DFT results

BaIrRhO6 in P312, -1% uniaxial strain along [0001] by SevenNet-0 (machine-learned potential) → V/N 15.4 Å^3/atom
Au1 Rh3 in P-6m2, No. 187 by DFT (PBEsol) → density of states within about 0.2 eV of the Fermi energy 1.647 states/eV per atom, avg. Fermi velocity v<sub>F</sub> 2.932 10⁵ m/s, G<sub>VRH</sub> 74.52 GPa, Young's modulus E in the Hill approximation 203.2 GPa, elastic constant C<sub>11</sub> 385.5 GPa, elastic constant C<sub>12</sub> 186.7 GPa
As2 Ga7 P2 Sb3 in I-4m2, No. 119 by hybrid DFT (HSE06) → calculated lowest direct band-gap energy E<sub>dir</sub> 0.842 eV, harmonic mean of the directional hole effective masses 0.133 m0
Hf1 Te2 in P6<sub>3</sub>mc, No. 186 by r2SCAN+rVV10 → V/N 31.3 Å^3/atom
Ba2 O7 Ta2 in Imma, No. 74, applied [001]–[010] shear of +3.6% by PET-MAD-S 1.6 (machine-learned potential) → strain energy per atom 5.590 meV per atom, tangential stress 3.409 GPa
Br4 K2 Na1 Rb1 in P2/m, No. 10 by HSE12s → V/N 35.7 Å^3/atom
C1 N1 Sb2 Ti4 in P-3m1, No. 164 by PET-OMAD-S (machine-learned potential) → formation energy per atom -1.01 eV per atom
Br4 Cd1 Cl2 Ir1 Rb1 in C2, No. 5, +3.6% biaxial strain parallel to (100), zero out-of-plane strain by DFT (PBEsol) → min. optical phonon freq. at Γ (imag. as negative) 33.87 cm⁻¹, average ε<sub>∞</sub> 3.446, long-wavelength index of refraction (isotropic average) 1.857
Ge1 Si1 in Imm2, No. 44 by DFT (r2SCAN) → ρ<sub>calc</sub> 3.920 g/cc, mean nearest-neighbor separation 2.375 angstrom, unit cell dimension a 3.909 angstrom, unit-cell edge length b 12.92 angstrom, lattice parameter c 6.760 angstrom, average distance from the Si site to its 4 nearest neighbors 2.387 angstrom
Ag1 Al1 Sc1 Sn1 in Pmmm, No. 47, cell parameters taken from ScAgGaSn by LAK → density of states within about 0.2 eV of the Fermi energy 0.321 states/eV per atom, avg. Fermi velocity v<sub>F</sub> 7.800 10⁵ m/s
Mg1 O4 S1 in Cmcm, No. 63 by DFT (r2SCAN) → unit cell dimension a 5.171 angstrom, unit-cell edge length b 7.874 angstrom, lattice parameter c 6.426 angstrom, ρ<sub>calc</sub> 3.055 g/cc, mean nearest-neighbor separation 1.558 angstrom; vs experiment: a = 5.169, b = 7.868, c = 6.467 Å (4 K, diffraction, on the paper's own axes), density = 2.96 g/cm³ (orthorhombic)
PdSnF6 in R-3, +1.5% biaxial strain in the (0001) plane by DFT (r2SCAN) → lattice parameter c 14.45 angstrom, ρ<sub>calc</sub> 4.711 g/cc, mean nearest-neighbor separation 2.003 angstrom, smallest first-neighbour distance of palladium 2.147 angstrom, longest Pd–X distance (X = first-shell neighbor) 2.147 angstrom, out-of-plane strain ε<sub>⊥</sub> for the (0001) orientation -0.879 %; vs experiment: unstrained PdSnF6 (LiSbF6 type, R-3): c = 14.64 Å
Ge2 Si1 Sn1 in R3m, No. 160 by hybrid DFT (HSE06) (remark: doubtful) → calculated lowest direct band-gap energy E<sub>dir</sub> 0.237 eV
Al1 Au3 in R-3m, No. 166 by hybrid DFT (HSE06) → V/N 17.2 Å^3/atom
Cd1 Mg1 S1 Se1 in P6<sub>3</sub>mc, No. 186 by BEEF-vdW → min. optical phonon freq. at Γ (imag. as negative) 29.03 cm⁻¹
A15 V<sub>3</sub>Sn, (001)-plane biaxial strain: +0.5% by DFT (LDA) → density of states within about 0.2 eV of the Fermi energy 1.525 states/eV per atom, strain energy per atom -0.918 meV per atom, mean in-plane stress (negative in compression) -0.249 GPa